Simulation summary

SnSi3 (space group Cm) by r2SCAN -> unit-cell parameter a 13.38 angstrom, lattice parameter b 4.037 angstrom, c lattice constant 7.029 angstrom, crystal density 3.603 g cm⁻³, mean nearest-neighbour distance 2.415 angstrom, interaxial angle β in the conventional cell 99.80 deg
NbTaAsP (space group Pmm2) by r2SCAN -> unit-cell parameter a 3.385 angstrom, lattice parameter b 3.394 angstrom, c lattice constant 11.60 angstrom, crystal density 9.467 g cm⁻³, mean nearest-neighbour distance 2.563 angstrom
AlPd3 (space group I4/mcm) by r2SCAN -> unit-cell parameter a 5.370 angstrom, c lattice constant 8.077 angstrom, crystal density 9.874 g cm⁻³, mean nearest-neighbour distance 2.557 angstrom
fcc Ir (space group Fm-3m), -0.75% uniaxial strain along [111] by r2SCAN -> unit-cell parameter a 3.840 angstrom, crystal density 22.55 g cm⁻³, mean nearest-neighbour distance 2.707 angstrom, shortest Ir nearest-neighbour distance 2.707 angstrom, maximum first-shell bond length around iridium 2.724 angstrom, avg. transverse strain εT 0.168 % [expt.: unstrained Ir (Fm-3m): density = 22420 kg/m³ (at STP); unstrained Ir (fcc, Fm-3m): a = 3.839 Å (synthetic)]
Sb2STe2 (space group C2/m) by r2SCAN+D3(BJ) -> unit-cell parameter a 7.195 angstrom, lattice parameter b 4.148 angstrom, c lattice constant 10.27 angstrom, crystal density 5.915 g cm⁻³, mean nearest-neighbour distance 2.931 angstrom, average bond length from Te to its 3 closest atoms 2.962 angstrom
GaAl2N2P (space group Cm) by r2SCAN -> unit-cell parameter a 5.814 angstrom, lattice parameter b 3.348 angstrom, c lattice constant 8.433 angstrom, crystal density 3.695 g cm⁻³, mean nearest-neighbour distance 1.988 angstrom, average bond length from Ga to its 4 closest atoms 2.012 angstrom
Al2CO (space group R-3m) by r2SCAN -> unit-cell parameter a 3.060 angstrom, c lattice constant 29.22 angstrom, crystal density 3.447 g cm⁻³, mean nearest-neighbour distance 1.948 angstrom, shortest O nearest-neighbour distance 1.886 angstrom, maximum first-shell bond length around oxygen 1.991 angstrom [expt.: Al2CO (wurtzite type, P63mc): density = 3.09 g/cm³ (X-ray density, x-ray diffraction)]
Be5Se2Te3 (space group I-4m2), under 12 GPa pressure by r2SCAN -> unit-cell parameter a 3.704 angstrom, c lattice constant 25.95 angstrom, crystal density 5.464 g cm⁻³, mean nearest-neighbour distance 2.248 angstrom, shortest Be nearest-neighbour distance 2.185 angstrom, maximum first-shell bond length around beryllium 2.321 angstrom
LaCaAsTe (space group R3m) by r2SCAN -> unit-cell parameter a 4.448 angstrom, c lattice constant 21.89 angstrom, crystal density 5.069 g cm⁻³, mean nearest-neighbour distance 3.079 angstrom
PbSnGe2Si8 (space group P1) by r2SCAN -> unit-cell parameter a 6.945 angstrom, lattice parameter b 6.956 angstrom, c lattice constant 6.973 angstrom, crystal density 4.200 g cm⁻³, mean nearest-neighbour distance 2.400 angstrom, average bond length from Ge to its 4 closest atoms 2.483 angstrom
SbAsP6 (space group R3) by r2SCAN -> unit-cell parameter a 8.203 angstrom, c lattice constant 9.083 angstrom, crystal density 3.600 g cm⁻³, mean nearest-neighbour distance 2.290 angstrom
Al3GaP3Sb (space group Cm), under 2 GPa pressure by HSE06 -> unit-cell parameter a 14.68 angstrom, lattice parameter b 3.951 angstrom, c lattice constant 6.834 angstrom, crystal density 3.455 g cm⁻³, mean nearest-neighbour distance 2.390 angstrom, shortest Ga nearest-neighbour distance 2.409 angstrom
Cu2Li3 (space group Fmmm) by r2SCAN -> unit-cell parameter a 3.773 angstrom, lattice parameter b 3.772 angstrom, c lattice constant 20.74 angstrom, crystal density 3.329 g cm⁻³, mean nearest-neighbour distance 2.583 angstrom, average bond length from Li to its 12 closest atoms 2.878 angstrom
Ba3As2P4N8O6 (space group P-1), -1.2% strain applied along the [001] axis by r2SCAN -> unit-cell parameter a 6.411 angstrom, lattice parameter b 7.498 angstrom, c lattice constant 7.438 angstrom, crystal density 4.730 g cm⁻³, mean nearest-neighbour distance 1.753 angstrom, shortest Ba nearest-neighbour distance 2.747 angstrom
Zn3TeS2 (space group I2_12_12_1), +3% isotropic strain within the (001) plane by r2SCAN -> unit-cell parameter a 4.121 angstrom, lattice parameter b 6.925 angstrom, c lattice constant 17.66 angstrom, crystal density 5.113 g cm⁻³, mean nearest-neighbour distance 2.463 angstrom, shortest Zn nearest-neighbour distance 2.408 angstrom
zirconium triselenide (space group P2_1/m), +3% isotropic strain within the (001) plane by r2SCAN+D3(BJ) -> unit-cell parameter a 5.591 angstrom, lattice parameter b 3.872 angstrom, c lattice constant 9.326 angstrom, crystal density 5.447 g cm⁻³, mean nearest-neighbour distance 2.544 angstrom, shortest Zr nearest-neighbour distance 2.746 angstrom [expt.: ZrSe3 (P21/m): a = 5.415, b = 3.753, c = 9.473 Å (295 K, powder X-ray diffraction, on the paper's own axes)]